* CuAu-I GaAlAs2, (1 0 0) slab: r2SCAN+rVV10 surface energy 0.92 J/m2
* MgTi (P4/nmm): DFT (r2SCAN) (remark: the magnetic order is undecided) magnetic moment 0.13 μB/atom
* La10MgTi7O30 (#143): DFT (r2SCAN) shear modulus 80 GPa, Young's modulus 205 GPa
* CuPS3 (#136), (1 0 1) slab: the study of adsorption in HSE06+D4 (starting from r2SCAN+rVV10's structures) adsorption energy of H by HSE06+D4 0.90 eV
* MnPt2 (#141), (1 1 8) slab: DFT (r2SCAN) surface energy 1.93 J/m2
* YZr2Pd9 (#123): DFT (r2SCAN) volume 16.3 Å³/atom
* MgBe2Se3 (#36): r2SCAN+rVV10 density 3.92 g/cm³, energy above competing phases 37 meV/atom, cohesive energy 4.03 eV/atom
* hafnium titanate (#13): r2SCAN+U formation energy -3.58 eV/atom [experimental value: HfTiO4 (orthorhombic alpha-PbO2 type, disordered, Pbcn): formation enthalpy -2034 kJ/mol, or -3.513 eV/atom (powder, 298 K, oxide-melt solution calorimetry with tabulated oxide enthalpies)]
* 1T-Ta2CS2 (P-3m1): vdW-DF-cx magnetic moment 0.00 μB/atom
* Mg2Pt2Ga (#71), (0 1 3) slab: DFT (r2SCAN) work function 3.80 eV
* CdI2-type zirconium diselenide: r2SCAN+D4 bulk modulus 30 GPa
* Cd15Be8ZrO24 (#1), (0 1 0) slab: DFT (r2SCAN) surface energy 0.77 J/m2